First-principles data

compound  symmetry  case  experimental value  theory  remark  result
ZrTi₂TaN₄  P2/m  -  -  SevenNet-0 (machine-learned potential)  without LO-TO splitting  highest phonon wavenumber at q = 0 (without LO–TO splitting) 524 cm⁻¹
MgZn₂P₂  P3̄m1  -  -  PET-OMat-S (machine-learned potential)  -  enthalpy of formation -0.4 eV per atom
α-oxygen (O)  -  -  -  rVV10  -  minimum optical phonon frequency ω_min at the Γ point (imaginary modes negative) 106.3 cm⁻¹
YAuAgIn  F-43m  -  -  r2SCAN-L  -  average volume per atom 21 Å³ per atom
Ta₄Nb₃  P6/mmm  -  -  HSE06 hybrid DFT  -  density of states N(E) averaged over approximately EF ± 0.2 eV 0.684 states/eV per atom
Nb2TiMo  Cmm2  -  -  GGA-PBEsol  -  K0 178 GPa
Fe2Ga3  P-3m1  -  -  HSE06 hybrid DFT  -  net magnetic moment μ 1.0 μB/atom
CsRb₂Na₃P₂  R3̄m  -  -  GGA-PBEsol  without LO-TO splitting  highest phonon wavenumber at q = 0 (without LO–TO splitting) 302 cm⁻¹
YHfIr₂Al  I4̄m2  -  -  r2SCAN meta-GGA  without LO-TO splitting  highest phonon wavenumber at q = 0 (without LO–TO splitting) 328 cm⁻¹
MgZn₄S₂Se₃  R3m  -  -  r2SCAN meta-GGA  without LO-TO splitting  highest phonon wavenumber at q = 0 (without LO–TO splitting) 357 cm⁻¹
Zr₆AuAg  Pm3̄  -  -  EAM (force field)  -  modulus of rigidity (Hill average) 15.12 GPa; Young's modulus (Voigt–Reuss–Hill average) 43.17 GPa; elastic stiffness coefficient c11 178.2 GPa; elastic stiffness coefficient c12 59.10 GPa; elastic stiffness coefficient c44 2.90 GPa; ν_VRH 0.427
CsNaCdO₂  C2/m  -  -  GGA-PBEsol  -  minimum optical phonon frequency ω_min at the Γ point (imaginary modes negative) 32.14 cm⁻¹; average high-frequency dielectric constant 4.253; long-wavelength index of refraction (isotropic average) 2.062
RbCdIrI2Br2Cl2  P1  -  -  PET-MAD-S 1.6 (machine-learned potential)  -  K0 15 GPa
Ir₂PdZn₄  I4/mmm  -  -  HSE06 hybrid DFT  -  elastic stiffness coefficient c33 254.9 GPa; elastic stiffness coefficient c44 98.17 GPa; ν_VRH 0.293; longitudinal wave speed cL in a polycrystal 4.753 km/s; polycrystalline shear wave velocity 2.573 km/s; Debye temperature derived from elastic moduli 345.2 K
kesterite Cu₂ZnSnS₄  -  under uniaxial strain of +1% in the [001] direction  unstrained Cu2ZnSnS4 (I-4): highest zone-centre phonon = 352 cm⁻¹ (single crystal, polarised Raman scattering)  SevenNet-l3i5 (machine-learned potential)  without LO-TO splitting  highest phonon wavenumber at q = 0 (without LO–TO splitting) 315 cm⁻¹
chalcopyrite CuInSe2  I-42d  -  volume = 24.26 Å³/atom (diffraction)  GGA-PBEsol  -  average volume per atom 24 Å³ per atom
CoNiAg  I4mm  -  -  GGA-PBEsol  -  minimum optical phonon frequency ω_min at the Γ point (imaginary modes negative) 122.4 cm⁻¹
In₂Sc₃P₂N₃  C2/m  -  -  HSE12s  doubtful: it includes the strain energy of another functional's geometry  formation energy referenced to the C2/m phases of In₂Sc₃N₅ and In₂Sc₃P₅ 250.4 meV atom⁻¹
CoNiSn₂  P3̄m1  -  -  HSE06 hybrid DFT  -  density of states N(E) averaged over approximately EF ± 0.2 eV 0.426 states/eV per atom; ⟨vF⟩ 8.335 10⁵ m/s
K2NiF4-type Ca₂SiO₄  -  -  -  MACE-MPA-0 (machine-learned potential)  -  minimum optical phonon frequency ω_min at the Γ point (imaginary modes negative) 181.2 cm⁻¹
Ti₂Au  I4/mmm  -  -  GGA-PBEsol  -  enthalpy of formation -0.4 eV per atom
RhAg₄  I4/m  -  -  BLYP  -  density of states N(E) averaged over approximately EF ± 0.2 eV 0.507 states/eV per atom
NaLi₂AgSr₂S₄  Cm  -  -  GGA-PBEsol  -  enthalpy of formation -1.4 eV per atom
CH5NO2  Pc  at 4 GPa  -  PET-MAD-S 1.6+D3(BJ) (machine-learned potential)  -  average volume per atom 7 Å³ per atom